Computed values

| Compound | Space group | Case | Method | Remark | Average volume per atom [Å³ per atom] | experiment |
|---|---|---|---|---|---|---|
| monoclinic Ag₂CO₃ | - | +3% equibiaxial strain in (100) | PBEsol | - | 12.7 | unstrained Ag2CO3 (P21/m): volume 12.57 Å³/atom (diffraction) |
| Mg₆SeTe₅ | P3m1 | - | PBE | - | 33.1 | - |
| NiCuIn₄ | I422 | - | WC | - | 18.6 | - |
| Co₂NiSi₆ | P3̄m1 | pressurized to 12 GPa | GFN1-xTB (tight binding) | - | 13.0 | - |
| AlInGa₂O₆ | P3̄m1 | - | PBEsol | - | 10.7 | - |
| InGaAs₂ | Pmn2₁ | - | MACE-MPA-0 (machine-learned potential) | - | 26.7 | - |
| MnS | Fm3̄m | - | PBEsol | - | 15.9 | MnS (F-43m): volume 21.95 Å³/atom (diffraction) |
| α-LiFeO2-type LiInO₂ | - | -3% equibiaxial strain in (001) | MACE-MPA-0+D3(BJ) (machine-learned potential) | - | 10.8 | - |
| CuNbO3 | R-3c | +1% biaxial strain in the (0001) plane | SevenNet-l3i5+D3(BJ) (machine-learned potential) | - | 11.3 | unstrained CuNbO3 (C2/m): volume 13.54 Å³/atom (diffraction) |
| YSc2N3 | I4/mmm | +2.4% biaxial strain in the (001) plane | BLYP | - | 13.5 | - |
| PtCo3SiGe3 | Pm | - | vdW-DF2 | - | 15.5 | - |
| Pb₂SnNb₃O₉ | P4/mmm | - | PBEsol | - | 13.1 | - |
| Mg4S3Te | P3m1 | - | PBEsol | - | 24.9 | - |
| PtNiAl₃ | P3m1 | - | TPSS | - | 14.9 | - |
| CuAlO₂ | P4mm | - | AM05 | doubtful | 10.4 | CuAlO2 (R-3m): volume 10.04 Å³/atom (diffraction) |
| ScAlGa2N4 | R3m | - | PBE | - | 9.9 | - |
| MgZn₃O₄ | P3m1 | ε_[0001] = -1%, uniaxial | SevenNet-0 (machine-learned potential) | - | 12.3 | - |
| CdHgSe₂ | P3m1 | ε_[11̄00] = -1.5%, uniaxial | PET-OMat-S (machine-learned potential) | - | 30.2 | - |
| Bi8Te9 | R-3m | +1.5% biaxial strain in the (0001) plane | PBE+D4 | - | 34.6 | unstrained Bi8Te9 (R-3m): volume 34.02 Å³/atom (diffraction) |
| B3P2As | I-4m2 | +1% uniaxial strain along [100] | r2SCAN | - | 12.4 | - |
| α-LiAlO₂ | - | - | SevenNet-0 (machine-learned potential) | - | 8.3 | LiAlO2 (P41212): volume 10.43 Å³/atom (345 K, diffraction) |
| Heusler LiPd₂Ge | - | - | PET-OMat-S (machine-learned potential) | - | 14.1 | - |
| zinc blende GaP | F4̄3m | - | rSCAN | - | 20.5 | volume 20.24 Å³/atom (diffraction) |
| InGa₂As₃ | Imm2 | - | PET-OMAD-S (machine-learned potential) | - | 24.5 | - |